Q: What does Stillinger-Weber (force field) give for CdHg3STe3 (space group #38)?
A: The V/N is 31 Å^3/atom.

Q: What does PBEsol give for VRu2Si (space group #123)?
A: The lowest zone-center optical phonon frequency (negative if imaginary) is 147.2 1/cm.

Task: estimate the PBEsol result for NaCl-type barium telluride.
Answer: V/N 42 Å^3/atom
As measured, BaTe (Fm-3m) has a volume of 42.62 Å³/atom (diffraction).

Task: estimate the r2SCAN result for SrNi2Si (space group #166).
Answer: phonon-limited basal-plane resistivity at room temperature 7.468 uOhm cm, e-ph resistivity at room temperature (I ∥ c) 114.1 uOhm cm, λ_e-ph 0.312 and electronic mean free path ℓ at room temperature 10.20 nm

Task: estimate the r2SCAN result for magnesium selenate (space group #82).
Answer: lowest zone-center optical phonon frequency (negative if imaginary) 101.0 1/cm

Q: What does vdW-DF3-opt1 give for Ga2AlBSb4 (space group #156)?
A: The formation energy per atom is 0.1 eV per atom.

Q: What does LDA give for cadmium cyanamide (space group #166)?
A: The V/N is 13 Å^3/atom.
When it is measured, the volume is 13.10 Å³/atom (diffraction).

Q: What does HSE06 give for K5H4F (space group #166)?
A: The formation energy per atom is -0.7 eV per atom.

Q: What does HISS+SOC give for Cd4ZnS4Se (space group R3m) (+3.6% biaxial strain in the (0001) plane)?
A: The theoretical minimum vertical band gap is 2.272 eV.

Q: What does HISS give for Sn4SSe2Te (space group #160) (constrained to the Pb4SSe2Te lattice)?
A: The theoretical minimum vertical band gap is 0.574 eV.

Q: What does HSE12 give for ScTaC2 (space group #166) (constrained to the YTaC2 lattice)?
A: The near-Fermi-level density of states (DOS, window half-width ≈ 0.2 eV) is 0.091 states/eV per atom.

Q: What does HSE06 give for AlB2-type tantalum diboride (space group #191) (under uniaxial strain of -1% in the [11-20] direction)?
A: The V/N is 9 Å^3/atom.
When unstrained TaB2 (P6/mmm) is measured, the volume is 8.90 Å³/atom (diffraction).

Task: estimate the LDA result for L12 Pt3Ti (remark: doubtful).
Answer: near-Fermi-level density of states (DOS, window half-width ≈ 0.2 eV) 0.484 states/eV per atom

Task: estimate the PBEsol+U+D4 result for BaCaOS (space group #186).
Answer: effective mass of electrons 0.36 m0

Q: What does B3LYP+SOC give for Cs2KNaOI2 (space group #71)?
A: The theoretical band-gap energy is 3.1 eV.

Q: What does r2SCAN give for AgMgInS3 (space group #8)?
A: The average nearest-neighbor distance at the 4-coordinate Mg site is 2.448 Å.

Task: estimate the r2SCAN result for Ti5Ir (space group #123).
Answer: theoretical band-gap energy 0.0 eV

Task: estimate the r2SCAN result for stannite copper cadmium tin selenide (space group #121) (+4.5% strain along [001], no Poisson relaxation) (remark: without LO-TO splitting).
Answer: highest Γ-point phonon frequency 214 1/cm

Q: What does PBEsol give for Sr2CaSbBr2Cl (space group #123)?
A: The V/N is 34 Å^3/atom.

Task: estimate the r²SCAN+D3(BJ) result for indium monosulfide (space group #166) (under +3% shear between [11-20] and [0001]) (remark: without LO-TO splitting).
Answer: highest Γ-point phonon frequency 296 1/cm
Experiment gives unstrained InS (Pnnm) a highest zone-centre phonon of 317.6 cm⁻¹ (single crystal, 300 K, Raman scattering).

Q: What does PBEsol give for BeCd2ZnTe4 (space group #160)?
A: The formation energy per atom is -0.3 eV per atom.

Q: What does SevenNet-l3i5 (machine-learned potential) give for Mg2AlNO2 (space group #36)?
A: The lowest zone-center optical phonon frequency (negative if imaginary) is 176.5 1/cm.

Task: estimate the r2SCAN result for B2 iron monosilicide (+1% isotropic strain within the (110) plane).
Answer: lowest zone-center optical phonon frequency (negative if imaginary) 306.6 1/cm

Task: estimate the HSE06 result for Hg2CdSeTe2 (space group #8) (constrained to the Hg2ZnSeTe2 lattice).
Answer: theoretical minimum vertical band gap 0.460 eV

Q: What does HSE06 give for In2Al5Sb4As3 (space group #160) (remark: without LO-TO splitting)?
A: The highest Γ-point phonon frequency is 372 1/cm.

Task: estimate the PET-OMAD-S (machine-learned potential) result for Cs2K2Cu3Ag (space group Pmm2).
Answer: incompressibility 11 GPa

Task: estimate the PET-MAD-S 1.6 (machine-learned potential) result for In4Al2PSb5 (space group #156).
Answer: V/N 31 Å^3/atom

Q: What does r²SCAN+SOC give for MnPd2Pb (space group #225) (-1.2% isotropic strain within the (001) plane)?
A: The near-Fermi-level density of states (DOS, window half-width ≈ 0.2 eV) is 0.444 states/eV per atom, the maximum site-projected spin moment is 4.229 μ_B and the largest orbital moment magnitude on any atom is 0.008 μ_B.

Q: What does r2SCAN give for InAlSb2 (space group #160) (under uniaxial strain of -0.8% in the [11-20] direction)?
A: The V/N is 32 Å^3/atom.

Task: estimate the PBEsol result for NaLi3Sr2Se4 (space group #8).
Answer: average electronic part of the relative permittivity 4.791 and zero-frequency electronic refractive index (directional average) 2.189

Task: estimate the HSE06 result for TiGe (space group #194) (remark: doubtful: it includes the strain energy of another functional's geometry).
Answer: formation energy per atom -0.5 eV per atom

Task: estimate the HSE06 result for Mg3Zn5Ge4 (space group #215).
Answer: incompressibility 62 GPa